DFT results

CaPtGeSi₂ in I4mm by AM05 (remark: doubtful: it includes the strain energy of another functional's geometry) → enthalpy of formation -0.66 eV/atom
Sn₂S₂SeTe in P3m1 by vdW-DF3-opt1 → enthalpy of formation -0.33 eV/atom
NaSrZnBi in F-43m by DFT (LDA) → enthalpy of formation -0.41 eV/atom
SrIr₂O₆ in P3̄1m by SevenNet-0 (machine-learned potential) → enthalpy of formation -1.31 eV/atom
LaAgGa₂ in R3̄m by AM05 → enthalpy of formation -0.49 eV/atom
ZnTa₂O₆ in P4₂/mnm by r2SCAN+D3(BJ) (remark: doubtful: it includes the strain energy of another functional's geometry) → enthalpy of formation -2.80 eV/atom
ordered GeTe₀.₂₅Se₁.₇₅ in P3m1 by DFT (PBEsol) → enthalpy of formation -0.12 eV/atom
Ca₃Ag in P6̄m2 by DFT (LDA) → enthalpy of formation -0.07 eV/atom
V2NbSb in Ama2 by optB88-vdW (remark: doubtful: it includes the strain energy of another functional's geometry) → enthalpy of formation -0.15 eV/atom
Ta2WMoN4 in P3m1 by WC (remark: doubtful: it includes the strain energy of another functional's geometry) → enthalpy of formation -1.05 eV/atom
GaInAsSb in Pmm2 by r2SCAN+SOC (remark: doubtful: it includes the strain energy of another functional's geometry) → enthalpy of formation -0.28 eV/atom
CdAl₄P₄Te in R3m by MACE-MPA-0 (machine-learned potential) → enthalpy of formation -0.50 eV/atom
Cs₂K₃NaH₄F₂ in C2 by DFT (r2SCAN) → enthalpy of formation -1.10 eV/atom
Pb3MgSe4 in P4/mmm by MS-B86bl → enthalpy of formation -0.62 eV/atom
Au2Sn3In in P-6m2 by vdW-DF-cx (remark: doubtful: it includes the strain energy of another functional's geometry) → enthalpy of formation -0.06 eV/atom
FeWB₄ in Immm by DFT (PBEsol) → enthalpy of formation -0.11 eV/atom
AgGaS₂ in R3m by vdW-DF3-opt1 → enthalpy of formation -0.44 eV/atom [expt.: AgGaS2 (I-42d): formation enthalpy -302.8 kJ/mol (298 K, EMF)]
Sr₂MnO₂F₂ in I4/mmm by DFT (r2SCAN) (remark: not the ground state) → enthalpy of formation -3.16 eV/atom
Ta₃Ru₂In₃ in P6̄2m by DFT (PBEsol) → enthalpy of formation -0.07 eV/atom
KRb₂P in Fm3̄m by optPBE-vdW → enthalpy of formation -0.21 eV/atom
La2Zr2O7 in C2/m by DFT (PBEsol) → enthalpy of formation -3.48 eV/atom [expt.: La2Zr2O7 (Fd-3m): formation enthalpy -4102 kJ/mol (powder, 298 K, high-temperature oxide melt drop solution calorimetry)]
Pt₅AgSi in P4/mmm by r2SCAN+SOC → enthalpy of formation -0.28 eV/atom
YZnGa in P6₃mc by hybrid DFT (HSE06) → enthalpy of formation -0.68 eV/atom
BaSn₂I₆ in R3̄m by rev-vdW-DF2 (remark: doubtful: it includes the strain energy of another functional's geometry) → enthalpy of formation -1.22 eV/atom
Zn2HgO3 in R-3m by DFT (r2SCAN) → enthalpy of formation -1.14 eV/atom
ordered Mg₀.₅Cd₀.₅Y in P4mm by PET-OMat-S (machine-learned potential) → enthalpy of formation -0.14 eV/atom
HfTi2O in Cmmm by hybrid DFT (HSE06) (remark: doubtful: it includes the strain energy of another functional's geometry) → enthalpy of formation -1.52 eV/atom
Mg₂ZnCd₃Se₆ in P1 by PET-OMat-S (machine-learned potential) → enthalpy of formation -0.84 eV/atom
MgHg₂ZnTe₄ in P3m1 by PET-OMat-S+D3(BJ) (machine-learned potential) → enthalpy of formation -0.32 eV/atom
Cu₅AuIn₂ in I4/mmm by PET-OMAD-S (machine-learned potential) → enthalpy of formation 0.00 eV/atom
MgLaNi₂Bi₂ in P3̄m1 by AM05 → enthalpy of formation -0.39 eV/atom
TiRu2PtAl2 in Cmmm by DFT (r2SCAN) → enthalpy of formation -0.96 eV/atom